antifluorite Li2S in Fm-3m; GW (G0W0@r²SCAN); computed VBM–CBM gap: 5.5 eV
SrMn3O4 in P2/m; HSE; computed VBM–CBM gap: 2.2 eV
Al<sub>4</sub>Li<sub>3</sub>AsS<sub>6</sub> in R3, rhombohedral; r²SCAN; computed VBM–CBM gap: 3.7 eV
Zr<sub>6</sub>N<sub>7</sub> in R-3, rhombohedral; r²SCAN; computed VBM–CBM gap: 0.0 eV
NbZr<sub>5</sub>Tm<sub>2</sub> in Amm2, orthorhombic; r²SCAN (remark: 4f levels left out); computed VBM–CBM gap: 0.0 eV
cubic GeTe; r²SCANh; computed VBM–CBM gap: 0.4 eV; vs experiment: GeTe (amorphous): optical gap = 0.7 eV (298 K, Tauc extrapolation, optical absorption)
SrIn2AsP in P21/m; G0W0 with spin-orbit coupling; computed VBM–CBM gap: 0.9 eV
Au<sub>3</sub>MnMg<sub>2</sub>Sb<sub>3</sub> in P2<sub>1</sub>/c, monoclinic; r²SCAN; computed VBM–CBM gap: 0.0 eV
Nd3Bi2O2 in I4/mmm; r²SCAN+rVV10 (remark: 4f levels left out); computed VBM–CBM gap: 0.0 eV
Mg<sub>3</sub>SbN in Pm-3m, cubic; r²SCAN; computed VBM–CBM gap: 1.2 eV; vs experiment: Mg3SbN (Pm-3m): smallest direct gap = 1.3 eV (film, 295 K, optical absorption onset)
B<sub>2</sub>F<sub>4</sub> in P2<sub>1</sub>/c, monoclinic; HSE06+D3; computed VBM–CBM gap: 6.7 eV
ZrBiYPbO<sub>6</sub> in Pc, monoclinic; HSE; computed VBM–CBM gap: 2.8 eV
AlCuSi<sub>2</sub>P<sub>4</sub> in I-4, tetragonal; DD-r²SCANH with spin-orbit coupling; computed VBM–CBM gap: 1.7 eV
Nb<sub>2</sub>Ti<sub>6</sub>La<sub>5</sub>Li<sub>3</sub>O<sub>26</sub> in P2, monoclinic; HSE; computed VBM–CBM gap: 3.7 eV
NH<sub>4</sub>CuSO<sub>3</sub> in R-3, rhombohedral; r²SCAN+U; computed VBM–CBM gap: 4.4 eV
Cu<sub>4</sub>TlCs<sub>3</sub>Ge<sub>4</sub>Se<sub>12</sub> in P4cc, tetragonal; HSE; computed VBM–CBM gap: 2.3 eV
CaZn2Ti2Nb2O12 in R-3; HSE; computed VBM–CBM gap: 5.1 eV
W<sub>11</sub>Ga<sub>6</sub>Te<sub>5</sub>Se<sub>6</sub>S<sub>17</sub> in P3, trigonal; HSE; computed VBM–CBM gap: 1.0 eV
Ge3N4 in P-43m; r²SCAN; computed VBM–CBM gap: 2.2 eV
GaCuCOCl<sub>4</sub> in P-1, triclinic; HSE; computed VBM–CBM gap: 5.1 eV
CsPbF3 in Amm2; HSE; computed VBM–CBM gap: 4.4 eV
BeMgSiS<sub>4</sub> in I-4, tetragonal; HSE; computed VBM–CBM gap: 4.3 eV
Sn<sub>2</sub>PbO<sub>6</sub> in P321, trigonal; HSE; computed VBM–CBM gap: 1.6 eV
KHf2Zr4As3Te6 in Amm2; r²SCAN; computed VBM–CBM gap: 0.0 eV
HgO in P6<sub>3</sub>/mmc, hexagonal; HSE (remark: without spin-orbit coupling); computed VBM–CBM gap: 0.0 eV; vs experiment: HgO (Pnma): band gap = 2.19 eV (powder, photoconductivity)
Ga<sub>2</sub>CaSi<sub>2</sub>As<sub>2</sub> in R-3m, rhombohedral; DD-RSH-CAM with spin-orbit coupling; computed VBM–CBM gap: 0.7 eV
OF<sub>6</sub>C in Imm2, orthorhombic; HSE06+D3; computed VBM–CBM gap: 6.5 eV
Cu<sub>2</sub>Si<sub>3</sub>B<sub>2</sub>S<sub>10</sub> in C222, orthorhombic; r²SCAN; computed VBM–CBM gap: 2.2 eV
AgGaSi2P4 in Pc; TASK; computed VBM–CBM gap: 1.7 eV
LiTiPtGa in F-43m; an optimally tuned hybrid with spin-orbit coupling; computed VBM–CBM gap: 1.5 eV
In2B3Se3 in P-1; HSE; computed VBM–CBM gap: 1.2 eV
CdAs<sub>2</sub> in P2<sub>1</sub>/c, monoclinic; r²SCAN+rVV10; computed VBM–CBM gap: 0.2 eV; vs experiment: CdAs2 (tetragonal, I4122): band gap = 1.0 eV